orthorhombic Ba₄Mn₃O₁₀ in Cmce
functional: DFT-HSE06
sizes of the largest moments within atomic spheres (Mn): 2.58 μB
measured: ordered moment 2.23 μB (orthorhombic, zigzag chains of face-sharing trimers, powder, for Mn, neutron diffraction)